* ordered CsI<sub>0.5</sub>Br<sub>0.5</sub> in P4/mmm: HSE06 hybrid DFT computed energy gap 4.7 eV
* ordered Hf<sub>0.75</sub>Zr<sub>0.25</sub>O<sub>2</sub> in Pmm2: HSE06@PBE computed energy gap 6.4 eV
* PtO<sub>2</sub>, 2D form: HSE06@PBE computed energy gap 3.3 eV
* delta-WN in P-6m2: AM05 volume per atom 10 Å^3/atom; vs experimental value: volume 10.23 Å³/atom (diffraction)